Computed values

PbMg3TeSSe2 [Cm] by DFT-PBEsol -> direction-averaged optical dielectric constant 6.494, n_avg (long-wavelength limit, mean over directions) 2.548
scandium aluminum fluoride Sc2AlF9 [P-3m1], -2.4% biaxial strain in the (0001) plane by DFT (r2SCAN) -> unit cell dimension a 5.353 angstrom, unit cell dimension c 6.955 angstrom, density ρ 2.769 g/cm^3, mean nearest-neighbour distance 1.879 angstrom, d_min(F–first shell) 1.797 angstrom, longest F–neighbour distance in the first coordination sphere 2.007 angstrom
wurtzite indium phosphide, +0.5% uniaxial strain along [1-100] by Vashishta (force field) -> mean atomic volume 25.9 Å³ per atom; vs measured: unstrained InP (F-43m): volume = 25.27 Å³/atom (diffraction)
intermetallic YCu3Al2 [P6/mmm] by optB88-vdW -> formation energy from the elements -0.36 eV per atom
intermetallic V5Ag [Cmmm] by SOGGA11 -> computed E_gap 0.00 eV
V2Se3Te [P-6m2], on the lattice of Mo2Se3Te by PBEsol+SOC -> density of states within about 0.4 eV of the Fermi energy 0.527 states/eV per atom, maximum local spin moment 0.974 Bohr magnetons, max. abs. orbital moment on a single atom 0.009 Bohr magnetons
intermetallic Ti4PdHg [P4/mmm], on the lattice of Zr4PdHg by DFT (r2SCAN) -> density of states within about 0.2 eV of the Fermi energy 0.971 states/eV per atom
lithium peroxide (LiO) [P4_2/mnm], -3% biaxial strain in the (001) plane by hybrid DFT (HSE06) -> unit cell dimension a 4.629 angstrom, unit cell dimension c 3.488 angstrom, density ρ 2.039 g/cm^3, mean nearest-neighbour distance 1.699 angstrom, d_min(O–first shell) 1.491 angstrom, longest O–neighbour distance in the first coordination sphere 1.491 angstrom; vs measured: unstrained LiO (hexagonal, P63/mmc): density = 2.31 g/cm³ (298 K)
MgLiCuSnS4 [I-4], +3% biaxial strain in the (001) plane by RS-DDH+SOC -> computed minimum direct band gap 2.330 eV
Cd5HgS4Te2 [P3m1] by hybrid DFT (HSE06) -> computed E_gap 0.43 eV
tantalum molybdenum arsenide TaMoAs2 [Imm2] by LDA (VWN) -> density of states within about 0.2 eV of the Fermi energy 0.371 states/eV per atom, average Fermi velocity 4.542 10⁵ m/s
Sr4S3Se [Pm-3m] by DFT-PBEsol -> bulk modulus K 51 GPa
Rb2InGaH4 [Amm2] by DFT (r2SCAN) (remark: without LO-TO splitting) -> top zone-centre optical mode 1604 cm^-1
B20 PtAl [P213], +0.8% biaxial strain in the (111) plane by SCAN -> density of states within about 0.2 eV of the Fermi energy 0.189 states/eV per atom
intermetallic ScAu4In [Cmmm] by BLYP -> formation energy from the elements -0.46 eV per atom
MgCa4O5 [I4/m] by DFT (r2SCAN) -> mean atomic volume 12.9 Å³ per atom
intermetallic TiCu2 [P4/nmm] by DFT-PBEsol -> bulk modulus K 150 GPa
Rb2ZrCl2I4 [C2/m], +1.5% biaxial strain in the (001) plane by DFT-PBEsol (remark: without LO-TO splitting) -> top zone-centre optical mode 310 cm^-1
potassium sodium copper selenide KNaCu2Se2 [P-3m1] by DFT (LDA) -> mean atomic volume 20.6 Å³ per atom
potassium actinium yttrium selenide K2AcYSe4 [P2/m] by DFT (r2SCAN) -> minimum optical phonon frequency ω_min at the Γ point (imaginary modes negative) 58.80 cm^-1, direction-averaged optical dielectric constant 4.714, n_avg (long-wavelength limit, mean over directions) 2.171
C11b Ti2Pd, +1.5% biaxial strain in the (110) plane by r2SCAN+rVV10 -> density of states within about 0.2 eV of the Fermi energy 0.605 states/eV per atom, average Fermi velocity 4.362 10⁵ m/s
stannite Cu2CdSiTe4 [I-42m] by BEEF-vdW -> formation energy from the elements -0.17 eV per atom
intermetallic Sc3YAl8 [P3m1] by DFT-PBEsol -> bulk resistivity at room temperature 22.6 μΩ·cm
intermetallic Ca3Mg3In2 [P-62m] by DFT-PBEsol -> formation energy from the elements -0.24 eV per atom